r2SCAN predicts that neutral P_In in ordered In0.5Al0.5P (space group P-4m2, No. 115) (32-atom supercell) has an average outward relaxation of the first-neighbor shell around the defect of -0.090 angstrom and a largest displacement magnitude among host-lattice atoms of 0.098 angstrom.
LDA gives neutral Va_Mg in MgScCu2Ga2 (space group P-3m1, No. 164) (vs. pure elements, 36 atoms/cell) (remark: doubtful: it includes the strain energy of another functional's geometry) an energy of formation of 2.27 eV.
HSE12s predicts that Al4S4TeSe (space group Cm, No. 8) has a theoretical band-gap energy of 1.52 eV.
r2SCAN+D3(BJ) predicts that the (010) facet of Ba2Bi2O2Te3 (space group C2/m, No. 12) (film thickness 8.7 Å) has a theoretical E_g^dir of 1.354 eV.
MS0 gives the (001) facet of Ta2Ti3C5 (space group Immm, No. 71) (film thickness 7.7 Å) an electronic density of states near the Fermi level (within about 0.2 eV) of 0.345 states/eV per atom.
r2SCAN+D3(BJ) predicts that demicheleite-(Cl) (BiSCl) has a length of lattice vector a of 7.806 angstrom, a lattice parameter b of 3.988 angstrom and a unit cell dimension c of 9.912 angstrom. In experiments on BiSCl (Pnma), a = 7.751, b = 3.995, c = 9.992 Å (diffraction, on the paper's own axes).
HSEsol gives the (110) surface of Ba3Mg4La (space group P4/mmm) (11.7 Å film) a work function of 2.55 eV.
MS0 gives TaNbVGe2 (space group Pmc21) (remark: doubtful: it includes the strain energy of another functional's geometry) a ΔE_mix vs. P4/mbm TaNb2Ge2 and P4/mbm TaV2Ge2 of 11.77 meV per atom.
r2SCAN+D3(BJ)-ATM predicts that Br substituting for S in HfSTe (space group P21/m) (1 in 8) has a substitution energy of 0.60 eV.
r2SCAN+D3(BJ) predicts that Br substituting for Ge in diamond-cubic Ge (space group Fd-3m) (1 in 54) (remark: doubtful) has a substitution energy of 2.53 eV.
r2SCAN gives Ga_Si in GdIr2Si2 (space group I4/mmm, No. 139) (1/10 substitution) (remark: not the ground state) an electronic density of states near the Fermi level (within about 0.4 eV) of 0.304 states/eV per atom, a spin polarisation near the Fermi level of 3.03 %, a total spin moment m_s of the cell of 35.55 μ_B and a largest on-site spin moment of 7.091 μ_B.
HSE06 predicts that vanadium replacing Zr in a sheet of Hf2ZrS4Se2 (1/4 substitution) has a VBM depth below vacuum of 6.66 eV.
BEEF-vdW predicts that SrLa4Se5 (space group I4/mmm, No. 139) has an electronic density of states near the Fermi level (within about 0.2 eV) of 0.636 states/eV per atom.
r2SCAN+rVV10 predicts that Cu substituting for Ni in TiRuNiAl (space group F-43m) (1 in 8) has an electronic density of states near the Fermi level (within about 0.4 eV) of 0.632 states/eV per atom.
EAM (force field) predicts that Pd3Pt9Al4 (space group Amm2, No. 38) (remark: doubtful) has a polycrystalline transverse sound velocity of 1.989 km s⁻¹ and a Debye temperature (elastic) of 271.6 K.
HISS gives α-Sn (space group Fd-3m, No. 227) an electronic density of states near the Fermi level (within about 0.4 eV) of 0.024 states/eV per atom.
HSE06 gives Si_Ga (11-fold site) in TiIrGa5 (space group P4/mmm, No. 123) (10% Si doping) an electronic density of states near the Fermi level (within about 0.4 eV) of 0.322 states/eV per atom.
HSE06 predicts that the (11-20) facet of Sr2RhZn (space group R3m, No. 160) (film thickness 4.3 Å) (remark: doubtful) has an electronic density of states near the Fermi level (within about 0.2 eV) of 0.619 states/eV per atom.
HSE06 gives FrK2Ag3Bi2 (space group R-3m) a ρ of 6.074 g/cm^3, an average nearest-neighbor distance of 3.201 angstrom, a length of lattice vector a of 6.432 angstrom, a unit cell dimension c of 23.87 angstrom and an average distance d_avg from Ag to the 2 nearest atoms of 2.803 angstrom.
HSE06 predicts that the (110) facet of Hf3In4 (space group P4/mbm, No. 127) (film thickness 14.3 Å) (remark: doubtful: it includes the strain energy of another functional's geometry) has a surface energy per unit area of 1.11 J/m2.
HSE06 predicts that Se_O (next to 4 Ta) in Mg3Ta6O11 (space group P-3m1, No. 164) (1/22 substitution) has a theoretical widest band gap in the vicinity of the Fermi level of 0.727 eV and a theoretical energy separation between the highest filled and lowest empty states of 0.727 eV.
v2-sregTM gives the (010) facet of BaMg5Pt2 (space group Immm, No. 71) (film thickness 4.1 Å) a work function of 3.19 eV.
vdW-DF3-opt2 predicts that BaCaGa (space group P4/nmm, No. 129) has an electronic density of states near the Fermi level (within about 0.2 eV) of 1.709 states/eV per atom.
r2SCAN+SOC gives the (11-20) facet of Ti3TaGa2C2 (space group P3m1, No. 156) (film thickness 7.6 Å) a theoretical band-gap energy of 0.00 eV.
HISS gives the (100) facet of CaPdCuGa2 (space group I-4m2, No. 119) (film thickness 6.4 Å) (remark: doubtful: it includes the strain energy of another functional's geometry) a surface energy per unit area of 1.03 J/m2.
HSE06 predicts that the (111) facet of Mg3Ga (space group Pm-3m, No. 221) (film thickness 12.4 Å) (remark: doubtful) has an electronic density of states near the Fermi level (within about 0.2 eV) of 0.336 states/eV per atom.
r2SCAN predicts that neutral Al_P (site 4 of 4) in In5AlP4As2 (space group Pm, No. 6) (vs. pure elements, 24 atoms/cell) (remark: doubtful) has an energy of formation of 3.07 eV.
r2SCAN+D3(BJ)-ATM+SOC predicts that an ultrathin sheet of SnZnS2 (space group Cm, No. 8) (2-layer) has a conduction-band effective mass of 0.40 mₑ.
BLYP predicts that YCoGa (space group P-62m, No. 189) has an electronic density of states near the Fermi level (within about 0.2 eV) of 0.851 states/eV per atom.
r2SCAN+rVV10 predicts that Co_Cr in VCr2Mn3 (space group P4/mmm, No. 123) (1/8 substitution) (remark: doubtful: the cells may be in different spin or electronic states, so their differences needn't come from the stated change) has an electronic density of states near the Fermi level (within about 0.4 eV) of 0.507 states/eV per atom.
PBEsol gives the (100) facet of Cd3Hg2SeTe4 (space group Imm2, No. 44) (film thickness 6.8 Å) a VBM depth below vacuum of 5.09 eV.
PBEsol gives the (100) surface of NaCaClBr2 (space group Cmcm) (4.1 Å film) a theoretical band-gap energy of 4.06 eV.